Computed values

When Ir6Zn3ZrAl2 (Immm) (-0.75% biaxial strain in the (100) plane) is calculated with HISS, the average DOS within approximately ±0.4 eV of the Fermi level is 0.160 states/eV per atom, the E_strain is 2.394 meV per atom and the mean in-plane stress σ∥ (positive = tensile) is -3.779 GPa.
We ran MACE-MPA-0 (machine-learned potential) on IrCu₃ (#187) and found that its C44 is 48.91 GPa, its Poisson's ratio (Voigt–Reuss–Hill average) is 0.339, its polycrystalline longitudinal sound velocity is 4.502 km s⁻¹, its transverse sound velocity vt of the polycrystalline aggregate is 2.222 km s⁻¹ and its elastic Debye temperature θD is 317.1 K.
When Cd4Hg2Se2TeS3 (C2) is calculated with r²SCAN+D3(BJ), the cell volume per atom is 27.8 Å3/atom.
We ran HISS on ScZrAl (#129) and found that its cell volume per atom is 21.1 Å3/atom.
We ran r²SCAN+D4 on BSiPN₄ (#146) (under biaxial strain of +4.5% in the (101̄0) plane, other dimensions fixed) and found that its calculated energy band gap is 4.38 eV.
When MgCd₂WO₆ (#146) (pressure: 2.5 GPa) is calculated with PBEsol (remark: without LO-TO splitting), the highest Γ-point phonon frequency is 812 cm⁻¹.
When LiCdSeI (#160) is calculated with SCAN0, the calculated energy band gap is 3.27 eV.
We ran r2SCAN on Ta4W2Mo3 (P-3m1) and found that its electrical resistivity at 300 K is 6.2 μΩ-cm.
We ran MACE-MPA-0 (machine-learned potential) on Sc₃TiCu₄ (#123) and found that its C44 is 49.85 GPa, its Poisson's ratio (Voigt–Reuss–Hill average) is 0.287, its polycrystalline longitudinal sound velocity is 5.097 km s⁻¹, its transverse sound velocity vt of the polycrystalline aggregate is 2.786 km s⁻¹ and its elastic Debye temperature θD is 361.9 K.
When V2Mn3Al (Cmmm) (+1.6% uniaxial strain along [100]) is calculated with PET-OMat-S (machine-learned potential), the E_strain is 2.237 meV per atom and the tension-positive uniaxial stress is 3.655 GPa.
When Mg₂TiCd (#123) is calculated with HSE06 (remark: not the ground state), the C13 is 35.92 GPa, the C33 is 87.36 GPa, the C44 is 47.30 GPa, the largest single-site spin moment (m_max) is 1.704 Bohr magnetons and the Poisson's ratio (Voigt–Reuss–Hill average) is 0.222.
We ran PBEsol on GeSi₂ (#164) (biaxially strained by +1.5% in the (0001) plane) and found that its cell volume per atom is 21.3 Å3/atom.
We ran vdW-DF-C09 on ordered Sr₂LaAl₀.₅In₀.₅O (#139) (at the lattice parameters of Ca₄La₂AlInO₂) and found that its average DOS within approximately ±0.2 eV of the Fermi level is 0.430 states/eV per atom.
When CaLaPdZn₂ (#44) (biaxially strained by +1.2% in the (100) plane) is calculated with SevenNet-l3i5 (machine-learned potential), the E_strain is 1.484 meV per atom and the mean in-plane stress σ∥ (positive = tensile) is 0.835 GPa.
When Zr₂Se (#194) (biaxially strained by +1.5% in the (112̄0) plane) is calculated with HSE06, the calculated energy band gap is 0.00 eV.
When Ta3W2Mo (P4/mmm) is calculated with PBEsol, the average DOS within approximately ±0.2 eV of the Fermi level is 0.706 states/eV per atom, the G_Hill is 80.81 GPa, the VRH Young's modulus is 219.5 GPa, the C11 is 388.5 GPa, the C12 is 194.8 GPa and the C13 is 190.9 GPa.
We ran PBEsol+SOC on CoMn (#123) and found that its average DOS within approximately ±0.4 eV of the Fermi level is 1.519 states/eV per atom, its largest single-site spin moment (m_max) is 2.740 Bohr magnetons and its maximum absolute local orbital moment is 0.078 Bohr magnetons.
When CsNa₂As (#166) is calculated with SCAN0, the calculated min. direct gap is 1.428 eV.
When Ba₄BiAsO₈ (#65) is calculated with BEEF-vdW, the ΔHf is -2.23 eV/atom.
When NbIrTiAl (F-43m) is calculated with HSE06 (remark: not the ground state), the average DOS within approximately ±0.2 eV of the Fermi level is 0.070 states/eV per atom, the spin polarisation in the vicinity of the Fermi level is 74.99 %, the G_Hill is 101.8 GPa, the VRH Young's modulus is 260.4 GPa, the C11 is 306.2 GPa and the C12 is 141.1 GPa.
We ran r2SCAN on PdPtAgGa (#139) (biaxially strained by -1% in the (001) plane) and found that its average DOS within approximately ±0.2 eV of the Fermi level is 0.245 states/eV per atom, its E_strain is 1.712 meV per atom and its mean in-plane stress σ∥ (positive = tensile) is -1.705 GPa.
We ran LDA on ZnSn₅ (#65) (remark: doubtful: it relaxed to a cell whose proportions differ from the given one's by over 8%) and found that its cell volume per atom is 24.3 Å3/atom.
We ran SCAN0 on zinc blende magnesium selenide (+1.2% [001]/[110] shear strain) and found that its calculated energy band gap is 4.62 eV. In the lab, unstrained MgSe (zinc blende, F-43m) shows a band gap of 4.05 eV (300 K).
We ran GFN1-xTB (tight binding) on ordered Sn₀.₅Ge₀.₅ (#156) and found that its lowest q = 0 optical phonon frequency ν_opt (minus sign if imaginary) is 28.44 cm⁻¹.
When LaAg₂GeSi (#107) (biaxially strained by -1.2% in the (001) plane) is calculated with HSE06, the lowest q = 0 optical phonon frequency ν_opt (minus sign if imaginary) is 95.05 cm⁻¹.
When ScHfNi (P4/nmm) (on the lattice of YHfNi) is calculated with PBEsol, the ρ0 × λ (∥ c) is 15.07 10⁻¹⁶ Ω m².
We ran PBEsol on ordered In₀.₇₅Ga₀.₂₅Te₀.₂₅S₀.₇₅ (#6) and found that its directionally averaged hole effective mass (harmonic mean) is 0.695 m0, its G_Hill is 21.55 GPa, its VRH Young's modulus is 53.55 GPa, its Poisson's ratio (Voigt–Reuss–Hill average) is 0.243 and its polycrystalline longitudinal sound velocity is 3.415 km s⁻¹.
When CaZnGa₃ (#119) is calculated with r2SCAN, the average DOS within approximately ±0.2 eV of the Fermi level is 0.193 states/eV per atom, the isotropically averaged Drude plasma energy is 5.222 eV, the Drude ħω_p (ab-plane component) is 5.915 eV, the c-axis Drude plasma frequency is 3.440 eV, the orientationally averaged ρλ figure of merit is 18.40 10⁻¹⁶ Ω m² and the ρλ perpendicular to the c-axis is 14.60 10⁻¹⁶ Ω m².
When K₃ScNb₂O₈ (#164) (at the lattice parameters of K₃LuNb₂O₈) is calculated with LDA, the calculated min. direct gap is 3.968 eV.
When Cu₂S (copper(I) sulfide) (#12) is calculated with r²SCAN+D3(BJ) (remark: doubtful), the cell volume per atom is 14.1 Å3/atom. In the lab, Cu2S (P43212) shows a volume of 15.02 Å³/atom (diffraction).
When InB4PSb3As (P1) is calculated with PBEsol, the cell volume per atom is 17.8 Å3/atom.
When HfZr₂B₂ (#12) is calculated with r²SCAN+SOC, the cell volume per atom is 16.9 Å3/atom.